hybrid DFT (HSE06) gives Na3O4F [I4/mmm, no. 139] a calculated band gap of 0.00 eV.
DFT-PBEsol gives NbCu2 [Immm] (on the lattice of NbPd2) a calculated band gap of 0.00 eV.
DFT-PBEsol gives Ir2Cu2Rh [C2/m] (remark: doubtful: it relaxed to a cell whose proportions differ from the given one's by over 8%) a calculated band gap of 0.00 eV.
HSE12+SOC predicts that ZrWC [P-62m, no. 189] has a calculated band gap of 0.00 eV.
DFT-PBEsol predicts that Ba2Cu [P-3m1, no. 164] has a calculated band gap of 0.00 eV.
hybrid DFT (HSE06) gives ZnSnP2 [P-4m2, no. 115] (-1% biaxial strain in the (001) plane) a calculated band gap of 1.36 eV. Experiment gives unstrained ZnSnP2 (I-42d) a band gap of 1.66 eV.
hybrid DFT (HSE06) gives Ba3Ti2S6 [I4/mmm, no. 139] (-0.5% biaxial strain in the (001) plane) a calculated band gap of 0.00 eV.
HSE12 gives MgZr3O [Pm-3m] a calculated band gap of 0.00 eV.
hybrid DFT (HSE06) predicts that Ru3LiSi2 [P4/mmm] (on the lattice of Ru3ZnSi2) has a calculated band gap of 0.00 eV.
DFT (r2SCAN) gives WMoSi2C4 [P3m1] a calculated band gap of 0.00 eV.
vdW-DF3-opt1 gives Mg4TaNbN6 [C2, no. 5] a calculated band gap of 1.41 eV.
HISS gives W3Mo3Al2C4 [P-3m1, no. 164] a calculated band gap of 0.00 eV.
r2SCAN0 predicts that YAgSe2 [C2/m, no. 12] has a calculated band gap of 3.60 eV.
AM05 gives Li2ZnSnSTe3 [Cm] a calculated band gap of 0.43 eV.
HSE12s predicts that SiP [R3m] (at 4 GPa) (remark: doubtful: so small a gap may close between the k-points) has a calculated band gap of 0.02 eV. Experimentally, SiP (Cmc21) at ambient pressure has a band gap of 1.71 eV.
hybrid DFT (HSE06) predicts that Ba2Ge3Sn [Pmm2, no. 25] has a calculated band gap of 0.00 eV.
HSE12s gives ZrHfZn4 [F-43m] a calculated band gap of 0.00 eV.
hybrid DFT (HSE06) gives NaTbO2 [I41/amd] a calculated band gap of 4.57 eV.
DFT-PBEsol predicts that La2NiPtZn [Cm] has a calculated band gap of 0.00 eV.
HSE06@PBE predicts that BaMoSe4 [I41/a] has a calculated band gap of 1.40 eV.
HISS gives AlAs a calculated band gap of 2.39 eV. In experiments on it, the band gap is 2.2 eV (298 K).
vdW-DF2 gives Li2MgSnS4 [P2/m, no. 10] (on the lattice of Li2MgSnSe4) a calculated band gap of 0.18 eV.
HISS+SOC gives VWCu2 [Cmmm, no. 65] a calculated band gap of 0.00 eV.
DFT (LDA) predicts that hexagonal Na3Sb [P63/mmc] has a calculated band gap of 0.55 eV. Experimentally, it has a band gap of 1.1 eV (hexagonal, n-type photocathode).
r2SCAN0 gives Cd2Mg3ZnO6 [P1, no. 1] a calculated band gap of 3.83 eV.
DFT (r2SCAN) predicts that InGaP2 [P-4m2, no. 115] (2 + 2 superlattice) has a calculated band gap of 1.43 eV. As measured, Ga0.5In0.5P (alloy, F-43m) has a band gap of 1.85 eV (direct).
hybrid DFT (HSE06) predicts that Cu3Au-type Pt3In (+3.6% uniaxial strain along [001]) has a calculated band gap of 0.00 eV. In the lab, unstrained Pt3In (Cu3Au type, Pm-3m) shows a band gap of 0 eV (a metal, no gap).
DFT (r2SCAN) predicts that Y2Fe4Si3Ge [Amm2, no. 38] (-2.4% biaxial strain in the (001) plane) has a calculated band gap of 0.00 eV.
GW (G0W0@HSE06) predicts that AlSb [P4_2/mnm, no. 136] has a calculated band gap of 1.55 eV. When AlSb (zincblende, F-43m) is measured, the band gap is 1.6 eV (0 K).
hybrid DFT (HSE06) predicts that MgCd3S2Se2 [R3m] (-1% biaxial strain in the (0001) plane) has a calculated band gap of 0.88 eV.
TASK predicts that Be3ZnO4 [I-42m] has a calculated band gap of 6.14 eV.
hybrid DFT (HSE06) gives CsKPtC2 [P3m1, no. 156] a calculated band gap of 1.89 eV.